Computed values

According to DFT-PBEsol, vanadium diselenide (VSe2) (#164) has a D(E) averaged from about 0.2 eV below to about 0.2 eV above EF of 0.790 states/eV per atom, an average vF of 3.108 10⁵ m/s and a maximum spin magnetic moment on a single atom of 0.000 Bohr magnetons.
At the SevenNet-0 (machine-learned potential) level, the (010) facet of ZrHfCN (#11) (thickness t = 6.5 Å) shows a surface energy per unit area of 2.52 J/m².
At the DFT (LDA) level, a vanadium-on-tantalum substitution in titanium tantalum niobium carbide (TiTaNbC3) (#156) (substituted fraction x = 1/4) shows a D(E) averaged from about 0.4 eV below to about 0.4 eV above EF of 0.349 states/eV per atom.
According to SevenNet-0 (machine-learned potential), lanthanum yttrium niobium oxide (LaY5Nb2O14) (#12) has a bulk modulus B of 131 GPa.
At the DFT (LDA) level, In_Zn in cadmium zinc sulfide (Cd3ZnS4) (#215) (12.5% In doping) shows an a of 5.679 Å, an avg. dopant–NN distance (4 neighbors) of 2.510 Å and an atomic volume change ΔΩ/Ω0 of 1.353 %.
At the DFT-PBE level, Li_Zn (site 2 of 2) in cadmium zinc sulfide (CdZn2S3) (#146) (substituted fraction x = 1/8) shows an energy of substitution of 0.46 eV.
At the DFT-PBEsol level, the (100) surface of Li2MgZrO4 (I-4m2) (4.2 Å film) shows an electron affinity (EA) of 1.49 eV.
At the MACE-MPA-0 (machine-learned potential) level, the (11-20) facet of cadmium zinc oxide (CdZn3O4) (#156) (thickness t = 6.7 Å) shows a surface energy per unit area of 0.72 J/m².
At the optB88-vdW level, W_Mo in molybdenum niobium selenide (MoNbSe4) (#187) (substituted fraction x = 1/4) (remark: doubtful: it includes the strain energy of another functional's geometry) shows an energy of substitution of 0.34 eV.
At the DFT (r2SCAN) level, a 2D sheet of PbFCl-type bismuth oxybromide (2-layer slab) shows an electron affinity (EA) of 4.78 eV.
At the DFT-PBEsol level, neutral Cu_i in alpha-quartz germanium dioxide (27-atom supercell) (remark: doubtful) shows a maximum atomic displacement in the host lattice of 0.199 Å.
At the PBEsol+D3 level, neutral V_Sb in Al3PAsSb (#156) (24-atom cell, chemical potentials of the pure elements) (remark: doubtful: it includes the strain energy of another functional's geometry) shows a formation energy of 2.98 eV.
According to rSCAN, lithium bismuthate (LiBiO3) (#148) has a CBM effective mass of 0.38 m_e.
At the DFT (LDA) level, Pb_Ga (site 1 of 3) in GaBN2 (#156) (substituted fraction x = 1/12) shows a computed ε(lowest unoccupied) − ε(highest occupied) of 0.151 eV.
At the DFT (LDA) level, a sheet of W3Se4S2 shows an avg. NN distance rNN of 2.443 Å, a vertical height h between the lowest and highest atoms of 3.431 Å, an a of 5.558 Å, a mean Se–neighbor distance (3 nearest neighbors) of 2.517 Å and a mean S–neighbor distance (3 nearest neighbors) of 2.385 Å.
According to DFT-PBE, the (001) facet of palladium (Pd) (thickness t = 3.9 Å) has an avg. NN distance rNN of 2.746 Å, a slab thickness between the outermost nuclei of 1.910 Å and a shortest nearest-neighbor distance of 2.746 Å.
At the HSE06@PBE level, Rb2PtI6 (Fm-3m) shows a computed Eg of 0.96 eV. When it is measured, the band gap is 1.33 eV (powder).
At the DFT (r2SCAN) level, the (100) facet of intermetallic ZrLi (#129) (thickness t = 7.5 Å) shows a computed Eg of 0.00 eV.
According to BLYP, the (110) facet of intermetallic Fe3MnPtNi (#99) (thickness t = 5.4 Å) has a D(E) averaged from about 0.2 eV below to about 0.2 eV above EF of 1.154 states/eV per atom, a spin polarisation near the Fermi level of -48.23 % and a maximum spin magnetic moment on a single atom of 3.785 Bohr magnetons.
At the DFT (LDA) level, a 2D sheet of tungsten molybdenum telluride (WMoTe4) (#31) (layer number N = 1) (remark: doubtful: it includes the strain energy of another functional's geometry) shows a ΔEf of -0.05 eV/atom.
According to HSE06@PBE, the (0001) facet of alpha-quartz silica (#154) (thickness t = 5.5 Å) has an electron affinity (EA) of 4.21 eV. As measured, SiO2 (phase not stated) has an electron affinity of 0.9 eV.
According to DFT (r2SCAN), indium gallium sulfide (InGaS3) (#161) has a bulk modulus B of 81 GPa.
At the DFT (r2SCAN) level, a neutral Cd-on-As antisite in Pd5CdAs (P4/mmm) (28-atom cell) shows a D(E) averaged from about 0.4 eV below to about 0.4 eV above EF of 0.458 states/eV per atom.
According to PBEsol+D3(BJ), the (100) facet of potassium lithium zinc sulfide (KLiZnS2) (#119) (thickness t = 3.9 Å) has an electron affinity (EA) of 2.16 eV.
At the DFT-PBE level, Cd4SeTe3 (Pm) shows a volume of 34.1 A^3/atom.
At the DFT-PBE level, calcite-type nickel carbonate (remark: not the ground state) shows a maximum spin magnetic moment on a single atom of 1.618 Bohr magnetons. In the lab, it shows an ordered moment of 1.9 μB (for Ni, at 4.5 K, by neutron diffraction, on a powder).
At the DFT-PBE level, neutral V_Cr in titanium chromium nitride (TiCrN2) (#123) (32-atom cell, chemical potentials of the pure elements) shows a formation energy of 0.58 eV.
At the DFT (r2SCAN) level, neutral P_i in alpha-cadmium diphosphide (Cd-rich environment, 24 atoms per supercell) shows a formation energy of 2.30 eV.
According to DFT-PBEsol, the (110) surface of BNbO4 (I41/amd) (4.4 Å film) has a valence band maximum below the vacuum level of 7.85 eV.
At the DFT (LDA) level, tetragonal perovskite strontium stannate shows a volume of 13.0 A^3/atom. In experiments on SrSnO3 (Pnma), the volume is 13.07 Å³/atom (diffraction).
At the PET-MAD-S 1.6 (machine-learned potential) level, the (11-20) facet of intermetallic AuAg (#166) (thickness t = 8.6 Å) shows a surface energy per unit area of 1.10 J/m².
According to PBE+D3(BJ), P substituting for Se (site 2 of 4) in 4Hc-TaSe2 (P63mc) (1 in 24) has an energy of substitution of 1.20 eV.